How well do first-principles methods describe C7H6BFO3 (P-1)?

Volume
- experiment: 10.24 Å³/atom (293 K, diffraction)
- calculated, r2SCAN+rVV10: 9.35 Å³/atom